{"compound": "TiTaRuCu", "space_group": "F-43m, no. 216", "system": "under 4 GPa pressure", "method": "DFT (PBE)", "volume [Å³/atom]": 14.9}
{"compound": "ZnSiAs2", "space_group": "P3m1", "measured": "ZnSiAs2 (I-42d): band gap = 1.7 eV", "method": "DFT (PBE)", "calculated band gap [eV]": 0.00}
{"compound": "Rb3CsCl3I", "space_group": "Pm-3m, no. 221", "system": "+2% axial strain in the [110] direction", "method": "SevenNet-l3i5 (machine-learned potential)", "energy relative to the unstrained cell [meV/atom]": 0.222, "uniaxial stress, positive in tension [GPa]": 0.090}
{"compound": "PbCaSb4O12", "space_group": "P-31m, no. 162", "system": "+2% [1-100] uniaxial strain, lateral dimensions fixed", "method": "DFT (PBEsol)", "mean distance to the nearest neighbour [Å]": 2.056, "shortest distance from Ca to its first shell of neighbours [Å]": 2.402, "longest distance from Ca to its first shell of neighbours [Å]": 2.431}
{"compound": "Mg3SbBi", "space_group": "P3m1, no. 156", "method": "DFT (r2SCAN)", "remark": "without LO-TO splitting", "top optical phonon [cm-1]": 246}
{"compound": "alpha-BiFeO3", "system": "+3% axial strain in the [0001] direction", "measured": "unstrained BiFeO3 (rhombohedrally distorted perovskite, R3c): ordered moment = 4.11 μB (single crystal, for Fe)", "method": "LDA+U", "remark": "not the ground state", "largest spin moment on one atom [μB]": 4.115}
{"compound": "Cd2ZnTe3", "space_group": "I-4m2, no. 119", "method": "PET-OMat-S+D3(BJ) (machine-learned potential)", "bulk modulus [GPa]": 42}
{"compound": "Li4CrF7", "space_group": "F-43m, no. 216", "method": "PBE+U", "lattice constant a [Å]": 8.374}